Simulation summary

formula; symmetry; case; theory; volume [Å³/atom]; measured
AuAlTe2; I-42d; -; r2SCAN; 30; -
Mn6N; P-31m; -0.8% biaxial strain in the (0001) plane; r2SCAN; 10; -
orthorhombic perovskite MgTiO3; No. 62; -; rigid-ion Morse (force field); 10; MgTiO3 (R-3): volume 10.25 Å³/atom (diffraction)
InSbSnS; R3m; -; PET-OMat-S (machine-learned potential); 32; -
Na1 P1 Sn1; No. 160; -; MACE-MPA-0 (machine-learned potential); 26; -
Pb2TeSe4S2; C2; -; rVV10; 28; -
VRhSb; F-43m; at 2.5 GPa; LDA; 17; -
chalcopyrite ZnGeN2; -; -1% biaxial strain in the (001) plane; PET-OMat-S+D3(BJ) (machine-learned potential); 11; unstrained ZnGeN2 (Pna21): volume 11.40 Å³/atom (diffraction)
TaNbAsBi; Pmm2; -; r2SCAN; 20; -
MgGe4Se5; C2/m; -; r2SCAN; 22; -
Cu4 La3 Lu1 O4; No. 107; -; r2SCAN; 19; -
C1 Si2 W2 Y1; No. 123; -; rSCAN; 16; -
F1 Lu1 S1; No. 129; -; vdW-DF-cx; 15; F1 Lu1 S1 (R-3m): volume 18.72 Å³/atom (diffraction)
In2GaAl2N5; I-4m2; -; PBEsol; 12; -
Ca3 O1 Si1; No. 221; -; r2SCAN+rVV10; 21; Ca3 O1 Si1 (Pnma): volume 20.98 Å³/atom (diffraction)
Cs2SnBr2Cl2I2; Fmmm; -; r2SCAN+D3(BJ)-ATM+SOC; 37; -